Computed values

Calculations on W incorporated on the Mo sublattice in rhombohedral Hf1 Li2 Mo1 O6 (R3) (substitution level 1/4) with PBEsol yield a computed widest DOS gap near the Fermi level E<sub>F</sub> of 2.558 eV and a computed HOMO-LUMO energy gap ΔE<sub>HL</sub> of 2.558 eV.
Calculations on a neutral Al-on-Ga antisite in GaAlPSb (Cm) (under -1.5% of biaxial strain in the (10-10) plane (on the ordered crystal's own axes), 36-atom cell) with HSE06@PBE yield a computed widest DOS gap near the Fermi level E<sub>F</sub> of 0.825 eV and a computed HOMO-LUMO energy gap ΔE<sub>HL</sub> of 0.825 eV.
Calculations on reidite (ZrSiO<sub>4</sub>) with LDA yield a computed widest DOS gap near the Fermi level E<sub>F</sub> of 4.130 eV and a computed HOMO-LUMO energy gap ΔE<sub>HL</sub> of 4.130 eV. In the lab, ZrSiO4 (phase not stated) shows a band gap of 6.5 eV.
With PBE0@PBE, we obtain for Ga substituting for Al in Al2AsP (P-4m2) (1 in 16) a computed widest DOS gap near the Fermi level E<sub>F</sub> of 2.542 eV and a computed HOMO-LUMO energy gap ΔE<sub>HL</sub> of 2.542 eV.
Calculations on a neutral P-on-Ga antisite in wurtzite GaP (P6<sub>3</sub>mc) (supercell of 36 atoms) with PBE0@PBE yield a computed widest DOS gap near the Fermi level E<sub>F</sub> of 1.103 eV and a computed HOMO-LUMO energy gap ΔE<sub>HL</sub> of 1.103 eV. In experiments on GaP (P63mc), the band gap is 2.19 eV (nanostructure, film, 10 K, photoluminescence excitation).
Calculations on Cr substituting for Ni in NiCO3 (R-3c) (1 in 8) with PBEsol (remark: doubtful: the moment doesn't fit the electron count, so bands are partly filled on this k-mesh) yield a computed widest DOS gap near the Fermi level E<sub>F</sub> of 1.183 eV and a computed HOMO-LUMO energy gap ΔE<sub>HL</sub> of 0.000 eV.
Calculations on a neutral Al-on-Ga antisite in rhombohedral Al1 Ga1 Ge2 Li2 (R3m) (supercell of 24 atoms) with HSE03 yield a computed widest DOS gap near the Fermi level E<sub>F</sub> of 0.371 eV and a computed HOMO-LUMO energy gap ΔE<sub>HL</sub> of 0.371 eV.
Calculations on P incorporated on the O sublattice (next to 3 Sn) in hexagonal O8 Sn3 Zn2 (P6<sub>3</sub>mc) (substitution level 1/16) with HSEsol yield a computed widest DOS gap near the Fermi level E<sub>F</sub> of 0.456 eV, a computed HOMO-LUMO energy gap ΔE<sub>HL</sub> of 0.000 eV, a cell spin magnetic moment of 1 μB and a largest on-site spin moment of 0.307 μB.
Calculations on Ag incorporated on the Cd sublattice in β-H<sub>2</sub>CdO<sub>2</sub> (with 16.7% silver) with HSE06@PBE (remark: doubtful) yield a computed widest DOS gap near the Fermi level E<sub>F</sub> of 2.011 eV. Experimentally, H2CdO2 (P-3m1) has a band gap of 4.45 eV (nanostructure, 40 nm, optical absorption).
Calculations on a neutral N vacancy in LiSiNO (Pca21) (32-atom cell) with PBE yield a computed widest DOS gap near the Fermi level E<sub>F</sub> of 2.105 eV and a computed HOMO-LUMO energy gap ΔE<sub>HL</sub> of 0.684 eV.
Calculations on S incorporated on the P sublattice in cubic BP (substitution level 1/16) with r2SCAN yield a computed widest DOS gap near the Fermi level E<sub>F</sub> of 1.455 eV and a computed HOMO-LUMO energy gap ΔE<sub>HL</sub> of 0.000 eV. When undoped BP (adamantine, F-43m) is measured, the band gap is 2.0 eV (300 K).
With PBE, we obtain for Ga incorporated on the Si sublattice (site 2 of 2) in rhombohedral Mg1 O6 Si2 Zn1 (R3) (with 12.5% gallium) a computed widest DOS gap near the Fermi level E<sub>F</sub> of 4.104 eV and a computed HOMO-LUMO energy gap ΔE<sub>HL</sub> of 0.000 eV.
With PW91, we obtain for a neutral C self-interstitial in tetragonal C5 Hf1 Si4 (I-4) (supercell of 40 atoms) a computed widest DOS gap near the Fermi level E<sub>F</sub> of 0.559 eV and a computed HOMO-LUMO energy gap ΔE<sub>HL</sub> of 0.559 eV.
With PBEsol, we obtain for Ga substituting for Si in MnSiN2 (Pna21) (1 in 8) a computed widest DOS gap near the Fermi level E<sub>F</sub> of 1.291 eV and a computed HOMO-LUMO energy gap ΔE<sub>HL</sub> of 0.000 eV. Experimentally, undoped MnSiN2 (Pna21) has a band gap of 3.5 eV (powder, diffuse reflectance).
Calculations on Cu incorporated on the Cd sublattice in trigonal As1 Cd1 Mg2 P1 (P3m1) (substitution level 1/6) with PBE yield a computed widest DOS gap near the Fermi level E<sub>F</sub> of 0.325 eV and a computed HOMO-LUMO energy gap ΔE<sub>HL</sub> of 0.000 eV.
With PBE, we obtain for triclinic Al6 As3 P1 Sb2 (P1) a computed widest DOS gap near the Fermi level E<sub>F</sub> of 0.581 eV and a computed HOMO-LUMO energy gap ΔE<sub>HL</sub> of 0.581 eV.
Calculations on a neutral Zn interstitial in MgHg2Zn3S6 (Cm) (24-atom cell) with PBE yield a computed widest DOS gap near the Fermi level E<sub>F</sub> of 0.811 eV and a computed HOMO-LUMO energy gap ΔE<sub>HL</sub> of 0.811 eV.
Calculations on defect chalcopyrite CdAl<sub>2</sub>Te<sub>4</sub> with HSE06 yield a computed widest DOS gap near the Fermi level E<sub>F</sub> of 2.438 eV and a computed HOMO-LUMO energy gap ΔE<sub>HL</sub> of 2.438 eV.
Calculations on 2H-MoTe2 (P63/mmc) (under -2% of biaxial strain in the (0001) plane) with HSE06@PBE yield a computed widest DOS gap near the Fermi level E<sub>F</sub> of 1.105 eV and a computed HOMO-LUMO energy gap ΔE<sub>HL</sub> of 1.105 eV. In the lab, unstrained MoTe2 (2H, P63/mmc) shows a band gap of 1.0 eV.
Calculations on N substituting for O (site 2 of 6) in Ga4SnSiO10 (Amm2) (3.33% N) with PBEsol yield a computed widest DOS gap near the Fermi level E<sub>F</sub> of 1.377 eV and a computed HOMO-LUMO energy gap ΔE<sub>HL</sub> of 0.599 eV.
With SCAN, we obtain for a neutral vacancy on the O sublattice (site 2 of 4) in monoclinic O4 Sc1 Ta1 (Pc) (supercell of 24 atoms) a computed widest DOS gap near the Fermi level E<sub>F</sub> of 2.352 eV and a computed HOMO-LUMO energy gap ΔE<sub>HL</sub> of 0.910 eV.
With mBJ, we obtain for Pb2SSe (R-3m) a computed widest DOS gap near the Fermi level E<sub>F</sub> of 1.131 eV and a computed HOMO-LUMO energy gap ΔE<sub>HL</sub> of 1.131 eV. In the lab, PbS0.5Se0.5 (alloy, Fm-3m) shows a band gap of 0.33 eV (300 K).
Calculations on Ge3Si3N8 (C2) with SCAN yield a computed widest DOS gap near the Fermi level E<sub>F</sub> of 3.205 eV and a computed HOMO-LUMO energy gap ΔE<sub>HL</sub> of 3.205 eV.
Calculations on orthorhombic Ag2 Cs1 I3 (Cmcm) with HSE06@PBE yield a computed widest DOS gap near the Fermi level E<sub>F</sub> of 3.320 eV and a computed HOMO-LUMO energy gap ΔE<sub>HL</sub> of 3.320 eV.
Calculations on a neutral vacancy on the O sublattice (site 2 of 2) in orthorhombic Cd1 Na2 O4 Si1 (C222<sub>1</sub>) (supercell of 32 atoms) with HSE06@PBE yield a computed widest DOS gap near the Fermi level E<sub>F</sub> of 3.261 eV and a computed HOMO-LUMO energy gap ΔE<sub>HL</sub> of 3.261 eV.
With HSE06, we obtain for N incorporated on the O sublattice (next to 4 Zn) in trigonal Cd1 Mg1 O4 Zn2 (P3m1) (substitution level 1/16) a computed widest DOS gap near the Fermi level E<sub>F</sub> of 1.071 eV, a computed HOMO-LUMO energy gap ΔE<sub>HL</sub> of 0.000 eV, a cell spin magnetic moment of 1 μB and a largest on-site spin moment of 0.461 μB.
Calculations on the neutral Li interstitial in cubic AlP (supercell of 54 atoms) with RPBE yield a computed widest DOS gap near the Fermi level E<sub>F</sub> of 1.612 eV and a computed HOMO-LUMO energy gap ΔE<sub>HL</sub> of 0.000 eV. Experiment gives undoped AlP (F-43m) a band gap of 2.45 eV (300 K, indirect).
With HSE06@PBE, we obtain for a neutral H interstitial in Mg4STe3 (P3m1) (32-atom cell) (remark: doubtful) a computed widest DOS gap near the Fermi level E<sub>F</sub> of 1.223 eV.
With PBEsol, we obtain for Sb incorporated on the Ge sublattice (site 3 of 3) in rhombohedral Ge3 Si13 (R3m) (substitution level 1/6) a computed widest DOS gap near the Fermi level E<sub>F</sub> of 0.204 eV and a computed HOMO-LUMO energy gap ΔE<sub>HL</sub> of 0.000 eV.
With PBEsol, we obtain for Cl incorporated on the O sublattice (site 4 of 4) in monoclinic Ge3 O8 Si1 (P2/m) (with 12.5% chlorine) a computed widest DOS gap near the Fermi level E<sub>F</sub> of 0.382 eV and a computed HOMO-LUMO energy gap ΔE<sub>HL</sub> of 0.000 eV.
With PBE, we obtain for a neutral vacancy on the O sublattice (site 5 of 8) in monoclinic Hf1 O8 Ti3 (Pm) (supercell of 24 atoms) a computed widest DOS gap near the Fermi level E<sub>F</sub> of 2.231 eV and a computed HOMO-LUMO energy gap ΔE<sub>HL</sub> of 0.590 eV.
With LAK, we obtain for a neutral In-on-Al antisite (site 2 of 3) in Sc2InAl3N6 (Cm) (36-atom cell) a computed widest DOS gap near the Fermi level E<sub>F</sub> of 2.504 eV and a computed HOMO-LUMO energy gap ΔE<sub>HL</sub> of 2.504 eV.